[r2SCAN+U] CuCoMnO4 [C222_1]: volume = 10 Å³/atom
[r2SCAN+rVV10] Na2Y2UTe6 [C2/m]: volume = 34 Å³/atom
[r²SCAN] EuAg5In [Pnma]: volume = 21 Å³/atom; vs lab value: volume 21.03 Å³/atom (296 K, diffraction)
[r2SCAN+rVV10] Ba2Zr6BCl17 [I4/m]: volume = 25 Å³/atom; vs lab value: volume 25.01 Å³/atom (diffraction)
[r²SCAN] CrIrBe4 [F-43m]: volume = 10 Å³/atom
[r²SCAN] Sr3Ni3Zn [Cmcm]: volume = 23 Å³/atom
[r²SCAN] CaY2Au4Al [R-3m]: volume = 21 Å³/atom
[r²SCAN] NiPdPtAl [I-4m2]: volume = 14 Å³/atom
[r²SCAN] TiRhPtSn [I-4m2]: volume = 16 Å³/atom
[r²SCAN] Nb3Rh4In [Pmma]: volume = 16 Å³/atom
[r²SCAN] AgCuPuS3 [P-1]: volume = 24 Å³/atom
[r²SCAN] SrPd3Au9 [C2/m]: volume = 19 Å³/atom
[r²SCAN] HoNiAl2 [Cmcm]: volume = 17 Å³/atom
[r²SCAN] PrFeSi [P4/nmm]: volume = 20 Å³/atom
[r²SCAN] CoPd12Cu3 [P4/mmm]: volume = 14 Å³/atom
[r²SCAN] Y3Ru4Si12 [Cmce]: volume = 16 Å³/atom
[r²SCAN] YAg3 [Pmmn]: volume = 20 Å³/atom
[r²SCAN] Zr5FeZn4 [P4/mmm]: volume = 18 Å³/atom
[r2SCAN+rVV10] C16H21AlClN [P-1]: volume = 9 Å³/atom
[r²SCAN] Ti8CoGa2 [Immm]: volume = 16 Å³/atom
[r2SCAN+U] Sr6Ni2RuO12 [C2/m]: volume = 13 Å³/atom
[r²SCAN] Sc2AlGe2 [P4/mbm]: volume = 18 Å³/atom
[r²SCAN] Co2Ir [Cmcm]: volume = 12 Å³/atom
[r²SCAN] HfFe6Ge4Si2 [P6/mmm]: volume = 13 Å³/atom
[r²SCAN] Ag2PdCl6 [Pnnm]: volume = 24 Å³/atom
[r2SCAN+rVV10] NaSrGaP2 [C2/m]: volume = 24 Å³/atom
[r²SCAN] Mg2ZrCo [P4mm]: volume = 19 Å³/atom
[r²SCAN] Ca3Ir8B6 [Fmmm]: volume = 14 Å³/atom
[r²SCAN] Sc2FePd [P4/mmm]: volume = 17 Å³/atom
[r2SCAN+rVV10] Au3InTiTe4 [P-43m]: volume = 31 Å³/atom
[r2SCAN+rVV10] Cs3Ce2AcSe6 [C2/m]: volume = 36 Å³/atom
[r²SCAN] MoFe4 [I4/mmm]: volume = 12 Å³/atom